DFT results

I2Br [C2] by MACE-MPA-0+D3(BJ) (machine-learned potential) -> volume per atom 41.2 A^3/atom
H4GeNCl3 [R3], under 0.5 GPa pressure by r2SCAN+rVV10 -> volume per atom 16.6 A^3/atom
CdZn4O5 [R3m] by r2SCAN+rVV10 -> volume per atom 12.5 A^3/atom
Sr3Ca3GeO8 [C2/m] by GGA-PBEsol -> volume per atom 15.1 A^3/atom
CuSbS4 [C2/c] by DFT-LDA -> volume per atom 21.9 A^3/atom
VTaP2 [P-3m1] by r²SCAN -> volume per atom 14.6 A^3/atom
Sc3InN4 [C2/m] by r²SCAN -> volume per atom 11.8 A^3/atom
strontium carbonate (SrCO3) [C2/m] by GGA-PBEsol -> volume per atom 13.3 A^3/atom; vs experimental value: SrCO3 (Pnma): volume = 12.95 Å³/atom (diffraction)
MgAg2Al2 [C2/m], +2.4% biaxial strain in the (001) plane by GGA-PBEsol -> volume per atom 17.5 A^3/atom
In4PAsSb2 [Pmm2], +1% biaxial strain in the (001) plane by GGA-PBEsol -> volume per atom 30.8 A^3/atom
CrRh [Pmma] by BLYP -> volume per atom 13.4 A^3/atom
BaMnSn [P4/nmm] by rVV10 -> volume per atom 30.6 A^3/atom